formula	symmetry	case	theory	result	experiment
CaHfO2S	P4/mmm	at 3 GPa	PBE	elastic tensor component C33 202.0 GPa; elastic tensor component C44 36.85 GPa	-
Co3IrSiGe	Pm	-	SevenNet-0 (machine-learned potential)	lowest ω_opt(Γ) (< 0 if imaginary) 59.13 1/cm	-
tetragonal strontium aluminum tantalate (Sr2AlTaO6)	P4/mmm, #123	-	r²SCAN	formation energy -3.4 eV per atom	-
orthorhombic Y2CoZn4Pb4	Pmm2, #25	-1% biaxial strain in the (010) plane	PBE	electronic DOS in a window of about ±0.4 eV centered on the Fermi energy 0.499 states/eV per atom; ΔE vs. the undeformed cell 1.465 meV per atom; average of the two in-plane principal stresses (tension taken as positive) -1.012 GPa	-
tetragonal Rb2FBr	P4/mbm, #127	at 4 GPa	PBE+D3(BJ)	atomic volume 26 A^3/atom	-
monoclinic CoPtPd2Si4	Pm, #6	+0.75% uniaxial strain along [001]	WC	electronic DOS in a window of about ±0.2 eV centered on the Fermi energy 0.268 states/eV per atom	-
tetragonal Ba2RuNbO6	P4/mmm, #123	+2% uniaxial strain along [110]	LDA	net spin moment 0.1 μB per atom	-
monoclinic CoPt3Si4	Pm, #6	+1.5% shear strain between [010] and [001]	SevenNet-l3i5 (machine-learned potential)	ΔE vs. the undeformed cell 0.215 meV per atom; shearing stress (τ) 0.671 GPa	-
tetragonal ZrAu2	I4/mmm, #139	-	PET-OMat-S (machine-learned potential)	atomic volume 19 A^3/atom	-
4H diamond (carbon)	-	+1.6% uniaxial strain along [0001]	PBEsol	atomic volume 6 A^3/atom	unstrained C (Fd-3m): volume 5.67 Å³/atom (diffraction)
WN	P63mc	-	LDA	atomic volume 10 A^3/atom	WN (P-6m2): volume 10.23 Å³/atom (diffraction)
Na2Ti2Sb2O	I4/mmm	+1.2% biaxial strain in the (001) plane	PBE	electronic DOS in a window of about ±0.2 eV centered on the Fermi energy 0.536 states/eV per atom; degree of spin polarisation around EF -15.50 %; largest atomic spin magnetic moment 0.163 Bohr magnetons; ΔE vs. the undeformed cell 2.514 meV per atom; average of the two in-plane principal stresses (tension taken as positive) 1.653 GPa	-